Computed values

When AuPd5 in P4/mmm, tetragonal is calculated with MS0, the volume is 15 Å³ per atom.
Measurements on InNb3 (Pm-3n) find a band gap of 0 eV (a metal, no gap). We ran HSE06 on InNb3 in P4/mmm, tetragonal and found that its theoretical band gap is 0.0 eV.
When NiCo3Fe4B4 in Amm2, orthorhombic is calculated with vdW-DF-cx, the density of states within about 0.4 eV of the Fermi level is 0.930 states/eV per atom, the spin polarisation near the Fermi level is -29.21 % and the largest spin moment on one atom is 1.903 μB.
When UNiCu4 in F-43m is calculated with MACE-MPA-0 (machine-learned potential), the shear modulus (Hill average) is 50.96 GPa, the Young's modulus (Hill average) is 135.0 GPa, the elastic constant C11 is 191.5 GPa, the elastic constant C12 is 96.03 GPa, the elastic constant C44 is 53.24 GPa and the Poisson's ratio (Hill average) is 0.324.
When ordered Sn0.4Ge0.6Se0.4Te0.6 in C2/m, monoclinic is calculated with PET-OMAD-S (machine-learned potential), the volume is 26 Å³ per atom.
We ran r2SCAN on Co6Hf2B in Fm-3m, cubic and found that its net magnetic moment is 0.3 μB per atom.
We ran HSE06 on Mg4Rh2IrAu in R-3m (remark: doubtful: it includes the strain energy of another functional's geometry) and found that its formation energy is -0.6 eV per atom.
Experimentally, LaAlO3 (perovskite, R-3c) has a band gap of 5.6 eV. When lanthanum aluminum oxide in Imma, orthorhombic is calculated with r2SCAN, the theoretical band gap is 4.2 eV.
When PtYPO in P4/nmm, tetragonal is calculated with PBEsol+SOC, the theoretical band gap is 0.0 eV.
When PbNiY in P63/mmc, hexagonal is calculated with PBEsol, the formation energy is -0.4 eV per atom.
When CoRu3Mn in I4mm, tetragonal is calculated with r2SCAN (remark: not the ground state), the formation energy is 0.1 eV per atom.
We ran PBEsol on ordered PbS0.5Te0.5 in P4/mmm, tetragonal and found that its volume is 30 Å³ per atom.
When BiGaNi2Hf2 in P-4m2, tetragonal is calculated with QSGW, the theoretical band gap is 0.4 eV.
When Zn2AgMgSe4 in C2, monoclinic is calculated with LDA, the theoretical band gap is 0.0 eV.
When HfTi3CrC5 in R3m is calculated with r2SCAN, the lattice constant a is 3.079 Å, the lattice constant c is 37.38 Å, the density is 7.048 g/cm³, the mean distance to the nearest neighbour is 2.155 Å, the shortest distance from Ti to its first shell of neighbours is 2.167 Å and the longest distance from Ti to its first shell of neighbours is 2.175 Å.
When roquesite (copper indium sulfide) (under 4.5 GPa) is calculated with HSE06, the change in volume is -6.093 %.